Calculated properties

LuOsIrB2 (Fdd2) by r2SCAN -> formation energy per atom -0.67 eV/atom
YIr2Be2 (I4/mmm) by r2SCAN -> formation energy per atom -0.75 eV/atom
Na2HgSnSe4 (I-4) by r2SCAN+rVV10 -> formation energy per atom -0.73 eV/atom
KCa2CuO2Cl3 (Pmma) by r2SCAN -> formation energy per atom -2.28 eV/atom
LiCo2InS4 (P-3m1) by r2SCAN+rVV10 -> formation energy per atom -0.75 eV/atom
chloryl fluoride (ClO2F) (Cm) by r2SCAN+rVV10 -> formation energy per atom -0.29 eV/atom
NiCoFe4O8 (R3m) by r2SCAN+U -> formation energy per atom -1.59 eV/atom
Co4Be11Si3 (P3m1) by r2SCAN -> formation energy per atom -0.18 eV/atom
Fr3MnO4 (P21/m) by r2SCAN+U -> formation energy per atom -1.72 eV/atom
CsTlFe2O4 (R-3) by r2SCAN+U -> formation energy per atom -1.54 eV/atom
lanthanum dihydride (LaH2) (Pnma) by PBE -> formation energy per atom -0.49 eV/atom; vs expt.: LaH2 (Fm-3m): formation enthalpy = -49.6 kcal/mol (from dissociation pressures)
B3O4F (Cmc21) by r2SCAN+rVV10 -> formation energy per atom -2.62 eV/atom
Cs2TlSrBr5 (I4/mcm) by r2SCAN -> formation energy per atom -1.80 eV/atom
TiV2Co3Sb3 (Imm2) by PBE -> formation energy per atom -0.32 eV/atom
dichlorine trioxide (Cl2O3) (P212121) by r2SCAN+D4 -> formation energy per atom 0.13 eV/atom
Mg2Pt (I4/mcm) by PBE -> formation energy per atom -0.70 eV/atom; vs expt.: formation enthalpy = -195.6 kJ/mol, or -0.6758 eV/atom (powder, 298 K, solution calorimetry in tin)
γ-Nb4N3 by r2SCAN -> formation energy per atom -1.14 eV/atom
Cu4O3 (I41/amd) by r2SCAN -> formation energy per atom -0.65 eV/atom
HeK2SiF6 (Fm-3m) by r2SCAN+rVV10 -> formation energy per atom -3.10 eV/atom
Cd2Mn3Te5 (Cm) by r2SCAN+rVV10 -> formation energy per atom -0.46 eV/atom
SiH2Br2 (P21/m) by r2SCAN+D4 -> formation energy per atom -0.46 eV/atom
TaWO2Cl5 (Immm) by r2SCAN+rVV10 -> formation energy per atom -1.83 eV/atom
Ba2CoTaSe6 (P-3m1) by r2SCAN -> formation energy per atom -1.34 eV/atom
TaNiOs2 (Pnma) by r2SCAN -> formation energy per atom -0.24 eV/atom
strontium nickel tungstate (Sr2NiWO6) (P2) by r2SCAN+U -> formation energy per atom -2.36 eV/atom
chalcopyrite ZnGeAs2 (I-42d) by HSE06 -> formation energy per atom -0.23 eV/atom; vs expt.: formation enthalpy = -73.2 kJ/mol
K2LaBiSe4 (P2/m) by HSE06+D3 -> formation energy per atom -1.49 eV/atom
PrSeS (P21/c) by PBEsol -> formation energy per atom -1.71 eV/atom
CsAg3S2 (P-3m1) by r2SCAN+rVV10 -> formation energy per atom -0.49 eV/atom
Ti2Fe3Si (R-3m) by r2SCAN -> formation energy per atom -0.47 eV/atom; vs expt.: Ti2Fe3Si (alloy, P63/mmc): formation enthalpy = -335.4 kJ/mol (isoperibolic calorimetry)
TmCoNi3B4 (C2), NSP calculation by PBE -> formation energy per atom -0.47 eV/atom
Os3IrAlSi3 (R3), no spin by r2SCAN+rVV10 -> formation energy per atom -0.45 eV/atom